| Formula | Symmetry | System | Functional | Remark | Result | experimental value |
|---|---|---|---|---|---|---|
| Os2MgZn4Ga | R-3m | - | PET-MAD-S 1.6 (machine-learned potential) | - | V/N 14.2 Å³/atom | - |
| TaW3Ag | Cm | at 7.5 GPa | PBEsol | - | V/N 15.8 Å³/atom | - |
| molybdenum tin selenide (MoSnSe<sub>4</sub>) | Imma | - | RPBE | - | calculated band gap 0.00 eV | - |
| bismuth ruthenium aluminum oxide (Bi<sub>2</sub>RuAlO<sub>6</sub>) | P4/mmm | at 8 GPa | PBEsol+U | - | magnetic moment 0.08 μ_B/atom | - |
| tungsten molybdenum niobium sulfide (W<sub>2</sub>MoNbS<sub>8</sub>) | P3m1 | - | optB88-vdW | doubtful | DOS near E<sub>F</sub> (about ±0.4 eV) 0.189 states/eV per atom | - |
| magnesium zinc oxide (MgZn<sub>3</sub>O<sub>4</sub>) | Pmm2 | -2% biaxial strain in the (001) plane | PBEsol | - | lowest Γ-point phonon frequency excluding acoustic modes (imaginary reported as negative) 82.14 cm⁻¹ | - |
| wurtzite GaN | - | -1% biaxial strain in the (0001) plane | Stillinger-Weber (force field) | - | V/N 11.3 Å³/atom | unstrained GaN (P63mc): volume 11.52 Å³/atom (diffraction) |
| GeNiTi half-Heusler | - | - | PBEsol | - | heat of formation -0.74 eV per atom | - |
| Ga<sub>2</sub>GeO<sub>7</sub>Si | Cm | - | PBEsol | doubtful | harmonic mean of the directional hole effective masses 2.485 m0 | - |
| Au-Cu-Sn compound AuCu<sub>3</sub>Sn<sub>4</sub> | C2/m | - | MS2 | - | DOS near E<sub>F</sub> (about ±0.2 eV) 0.310 states/eV per atom | - |
| ScTaO4 | P21 | +1% uniaxial strain along [100] | GW (G₀W₀@PBE) | - | calculated direct band gap 4.604 eV | - |
| Al<sub>3</sub>As<sub>5</sub>Ga<sub>3</sub>N | Pmm2 | +1.6% biaxial strain in the (001) plane | optB88-vdW | - | harmonic mean of the directional hole effective masses 0.470 m0 | - |
| tungsten molybdenum sulfide (WMo<sub>3</sub>S<sub>8</sub>) | P-6m2 | +2% biaxial strain in the (0001) plane | GFN1-xTB (tight binding) | doubtful: it relaxed to a cell whose proportions differ from the given one's by over 8% | calculated band gap 0.33 eV | - |
| scandium aluminum nitride (Sc<sub>3</sub>AlN<sub>4</sub>) | R-3m | -1.6% uniaxial strain along [0001] | PBEsol | - | length of lattice vector a 3.109 Å; unit-cell edge length c 59.45 Å; D<sub>calc</sub> 4.362 g/cm^3; mean distance to the closest neighbouring atom 2.169 Å; shortest Al–neighbor distance in the first coordination shell 2.107 Å; largest Al–ligand distance in the first coordination shell 2.110 Å | - |
| ZrBeSi | P63/mmc | -2% biaxial strain in the (11-20) plane | PBEsol | without LO-TO splitting | maximum zone-center phonon frequency (no LO-TO splitting) 716 cm⁻¹ | - |
| CsP<sub>2</sub>S<sub>6</sub>Tl | Imm2 | +1.2% biaxial strain in the (100) plane | PET-OMAD-S (machine-learned potential) | - | V/N 27.4 Å³/atom | - |
| hafnium zirconium selenide (Hf<sub>4</sub>ZrSe<sub>10</sub>) | P-3m1 | - | SevenNet-l3i5+D3(BJ) (machine-learned potential) | - | V/N 24.5 Å³/atom | - |
| Ag-Cu-Sn compound Ag<sub>2</sub>CuSn | Pmm2 | -1% biaxial strain in the (001) plane | LDA | doubtful: the k-mesh, or the interpolation on it, may be too coarse | DOS near E<sub>F</sub> (about ±0.2 eV) 0.295 states/eV per atom | - |
| CoNi2RhAl4 | Imma | - | PBEsol | - | D<sub>calc</sub> 6.662 g/cm^3; mean distance to the closest neighbouring atom 2.485 Å; length of lattice vector a 5.752 Å; b 8.181 Å; unit-cell edge length c 8.203 Å | - |
| HfSn2N4 | Pm | - | r2SCAN | - | conduction-band effective mass 0.23 m0 | - |
| AuCuSn2 | P-3m1 | - | r2SCAN+D3(BJ) | - | DOS near E<sub>F</sub> (about ±0.2 eV) 0.305 states/eV per atom; Fermi-surface average of v<sub>F</sub> 12.08 10⁵ m/s | - |
| ordered In0.25Ga0.25Al0.5P | Pm | - | r2SCAN | - | V/N 21.6 Å³/atom | - |
| B27 BFe | - | +1.6% biaxial strain in the (001) plane | BLYP | - | magnetic moment 0.57 μ_B/atom | unstrained BFe (BFe type, Pnma): saturation moment per atom 0.56 μB (bulk magnetic measurements) |
| Mg<sub>3</sub>O<sub>2</sub>Te | P-3m1 | - | HSEsol | - | calculated band gap 0.00 eV | - |
| CeSb | Fm-3m | +2% biaxial strain in the (001) plane | LDA | - | magnetic moment 0.52 μ_B/atom | unstrained CeSb (field-aligned paramagnetic phase above the 1/3 plateau, Fm-3m): saturation moment per atom 1 μB (single crystal, SQUID magnetometry) |
| ZnHg4S5 | I-4m2 | - | B3LYP | - | calculated direct band gap 1.022 eV | - |
| MoCr2Ge6 | C222 | - | PBE | - | V/N 14.5 Å³/atom | - |
| indium gold antimonide (InAuSb<sub>2</sub>) | P3m1 | - | PBEsol | - | D<sub>calc</sub> 7.425 g/cm^3; mean distance to the closest neighbouring atom 2.693 Å; length of lattice vector a 4.295 Å; unit-cell edge length c 7.774 Å; average Au-site bond length (4 nearest neighbors) 2.667 Å | - |
| NbWReS6 | - | sheet, +3.6% biaxial strain in its plane | r2SCAN | - | harmonic mean of the directional hole effective masses 1.864 m0; strain energy 38.90 meV atom⁻¹; avg. in-plane σ<sub>2D</sub> (tension > 0) 5.563 N/m | - |
| AsBInP | R3m | on the lattice of GaBPAs | r2SCAN | - | mean distance to the closest neighbouring atom 2.106 Å; average In-site bond length (4 nearest neighbors) 2.407 Å | - |
| magnesium zinc oxide (MgZn<sub>4</sub>O<sub>5</sub>) | P3m1 | -0.5% biaxial strain in the (0001) plane | rigid-ion Morse (force field) | - | strain energy 0.328 meV atom⁻¹; average in-plane normal stress (+ tensile, − compressive) -0.910 GPa | - |
| Y2InGaO6 | P-6m2 | at 6 GPa | LDA | - | harmonic mean of the directional hole effective masses 1.095 m0 | - |